Calculated properties

MgHgTe2 (Pmc21) was studied in r²SCAN+rVV10, where its calculated minimum direct band gap equals 1.12 eV.
Within HSE06, cubic BaZrO3 is found to have a calculated minimum direct band gap of 4.99 eV, a calculated band-gap energy (incl. SOC) of 4.69 eV, a calculated density of 6.23 g/cc and an energy relative to competing phases of -48 meV/atom. Experimentally, it has a smallest direct gap of 5.3 eV (cubic perovskite, Gamma-Gamma), a band gap of 4.74 eV (cubic perovskite, UV-visible transmittance) and a density of 6.26 g/cm³ (cubic, theoretical (X-ray) density).